{"formula": "MgSnBi2", "sg": "R3m", "xc": "PET-OMat-S (machine-learned potential)", "volume per atom [A^3/atom]": 34}
{"formula": "KAuC2N2", "sg": "R-3", "xc": "DFT (r2SCAN)", "remark": "doubtful", "heat of formation [eV per atom]": -0.2}
{"formula": "TiCoCu2", "sg": "Pmmm", "xc": "MACE-MPA-0 (machine-learned potential)", "G_Hill [GPa]": 35.31, "Hill-averaged Young's modulus [GPa]": 97.32, "ν_H": 0.378, "polycrystalline P-wave velocity [km s⁻¹]": 4.862, "isotropic aggregate V_S [km s⁻¹]": 2.154, "Debye temperature derived from elastic moduli [K]": 309.7}
{"formula": "Al6N2As3Sb", "sg": "P3m1", "case": "in the unit cell of Ga6N2As3Sb", "xc": "PBE+D3(BJ)", "calculated energy gap [eV]": 0.0}
{"formula": "CaC2-type LaC2", "case": "uniaxial [001] strain of +1.6%, laterally clamped", "xc": "DFT (r2SCAN)", "calculated energy gap [eV]": 0.0, "expt.": "unstrained LaC2 (tI6 (CaC2 type), I4/mmm): band gap = 0 eV (a metal, no gap)"}
{"formula": "Sr2TiMoS6", "sg": "I4/m", "xc": "DFT (PBE)", "heat of formation [eV per atom]": -1.3}
{"formula": "HfMoS5", "sg": "Pm", "xc": "DFT (PBE)", "a [Å]": 4.800, "b lattice parameter [Å]": 4.557, "cell length c [Å]": 7.790, "density [g/cc]": 4.256, "avg. NN distance r_NN [Å]": 2.370, "lattice angle β of the conventional cell [deg]": 95.37}
{"formula": "TeSe5", "sg": "P1", "case": "uniaxially strained by -1% along [001]", "xc": "DFT (PBEsol)", "largest Se–ligand distance in the first coordination shell [Å]": 2.644, "average lateral strain [%]": 0.369}
{"formula": "SrZnVO4", "sg": "I4mm", "xc": "DFT (PBE)", "heat of formation [eV per atom]": -2.1}
{"formula": "HfMoC", "sg": "P3m1", "xc": "DFT (PBEsol)", "volume per atom [A^3/atom]": 14}
{"formula": "AuCu3-type LaPb3", "xc": "DFT (PBE)", "density [g/cc]": 10.24, "avg. NN distance r_NN [Å]": 3.520, "a [Å]": 4.978, "mean distance d_avg of the 12 nearest atoms from the Pb site [Å]": 3.520, "expt.": "a = 4.905 Å"}
{"formula": "Cs3RbLi2In2Cl12", "sg": "R3m", "xc": "DFT (PBEsol)", "calculated minimum vertical band gap [eV]": 3.347}